Benchmark for cubic antiperovskite Rb3AuO

Volume. Calculations give 35.24 Å³/atom with SevenNet-0 (machine-learned potential), 33.2 Å³/atom with SCAN, 32.37 Å³/atom with r2SCAN+rVV10, 32.75 Å³/atom with DFT (PBEsol), 33.43 Å³/atom with r2SCAN meta-GGA, 30.4 Å³/atom with DFT-LDA, 33.17 Å³/atom with AFQMC on the volume (with the RPA's size correction and r2SCAN's curve), 33.19 Å³/atom with AFQMC on the volume (with the RPA's size correction), 35.74 Å³/atom with DFT (PBE), 34.33 Å³/atom with HSE06 hybrid DFT, 34.08 Å³/atom with MACE-MPA-0 (machine-learned potential) and 35.07 Å³/atom with PW91. Experiment gives 33.29 Å³/atom (diffraction).

Lattice constant a. Calculations give 5.469 Å with DFT (PBEsol) and 5.516 Å with r2SCAN meta-GGA. Experiment gives 5.501 Å (X-ray diffraction).